compound	symmetry	method	result	expt.
LaAl3	#221	r2SCAN	density ρ 4.17 g/cm3; ΔE vs. competing phases 188 meV per atom; cohesive energy per atom 3.97 eV per atom; electronic density of states at the Fermi level N(E_F) 0.37 per eV per atom	LaAl3 (P63/mmc): density 4.12 g/cm³ (X-ray density)
SrIn4P	#63	r2SCAN	flat-surface solar absorptance 27 %; plasmonic quality factor −ε_1/ε_2 at 532 nm 0.62; 532 nm reflectivity 73 %; visible light transmittance of a film 10 nm thick 18 %; polarization-dependent reflectance difference (532 nm) 7 points; ratio of the second-largest to the largest principal plasma energy 0.91	-
NaBaBi	P-62m	r2SCAN+rVV10	density ρ 5.61 g/cm3; ΔE vs. competing phases -80 meV per atom; cohesive energy per atom 2.94 eV per atom	-
SrIn2	#194	PBEsol	square-wire resistivity ρ (w = 8 nm, T = 300 K) 76.3 μΩ cm	-
Ca4Al4Si4H3	#156	r2SCAN	net spin moment 0.00 Bohr magnetons per atom	-
LiZnSi	#216	linear response in PBEsol	electron-phonon coupling constant λ 0.48	-
InGaS3	#40	a calculation of effective masses (r2SCAN on HSE06+D3's structure, without spin-orbit coupling)	average hole effective mass 0.92 m_0; electron DOS mass 0.35 m_0; smallest principal value of the conduction-band effective mass tensor 0.33 m_0; largest principal value of the conduction-band effective mass tensor 0.49 m_0; splitting between the lowest and next conduction bands at the conduction band minimum 0.64 eV; hole density-of-states effective mass 1.73 m_0	-
Rb2(N3)Br	#127	r2SCAN+rVV10	cell volume per atom 23.2 Å^3/atom	-
Sb2O3	#155	HSE06	calculated direct band gap 3.59 eV; calculated band gap including spin-orbit coupling 3.29 eV	Sb2O3 (Pccn): optical gap 3.32 eV (taking the transition as direct, at an unstated temperature, by diffuse reflectance, on a powder); Sb2O3 (senarmontite, Fd-3m): band gap 4.2 eV
AlCl3O3	#176	r2SCAN+D4	cell volume per atom 19.6 Å^3/atom	-
RaSrSb	#139	PBEsol	E_form -0.85 eV per atom	-
Na2CdSnS4	#121	r2SCAN+rVV10	calculated direct band gap 2.62 eV	-
NaLi2As	#194	r2SCAN	net spin moment 0.00 Bohr magnetons per atom	-
K2NiF5	#19	r2SCAN+U	E_form -2.56 eV per atom	-
Tl2Mg3Te4	#6	r2SCAN+rVV10	net spin moment 0.00 Bohr magnetons per atom	-
ThAu2	P6/mmm	phonons alone in r2SCAN, at 300 K	r2SCAN electron mean free path at 300 K 8.2 nm	-
Mg2RuH6	#225	r2SCAN	m_h* along the heaviest direction 8.69 m_0; energy separation between the highest and second-highest valence bands at the VBM k-point 0.41 eV; smallest splitting between the lowest and next conduction bands near the conduction band minimum 2.38 eV; minimum VB1–VB2 splitting over states near the VBM 0.00 eV; p-type N_v*K* 8.9	-
AgReO4	#84	r2SCAN	density ρ 4.00 g/cm3; cohesive energy per atom 4.95 eV per atom	AgReO4 (I41/a): density 7.05 g/cm³ (298 K)
NaLi2BrCl2	Cmc21	r2SCAN	maximum thickness-mode coupling k_t² for longitudinal bulk acoustic waves 16.7 %; maximum longitudinal piezoelectric strain coefficient 38.8 pC/N; highest longitudinal piezoelectric stress constant 0.52 C m⁻²; piezoelectric voltage coefficient g_33 along the direction of its maximum 499.1 mV m/N; hydrostatic charge constant (d_h) 8.0 pC/N; largest shear piezoelectric strain constant 45.1 pC/N	-
ZrTeSe	#164	r2SCAN+rVV10	density ρ 5.86 g/cm3; ΔE vs. competing phases 13 meV per atom; cohesive energy per atom 5.03 eV per atom; electronic density of states at the Fermi level N(E_F) 0.20 per eV per atom	-
LaAlH6	#166	r2SCAN	cell volume per atom 9.7 Å^3/atom	-
Ta4SiTe4	P4/mcc	r2SCAN+rVV10	calculated VBM–CBM gap 0.00 eV	-
TlAgSb2Te4	#166	r2SCAN	high-frequency dielectric constant ε_∞ (r2SCAN) 31.90	-
Sr2BiScO6	#148	r2SCAN	density ρ 6.30 g/cm3; ΔE vs. competing phases 7 meV per atom; cohesive energy per atom 5.36 eV per atom	-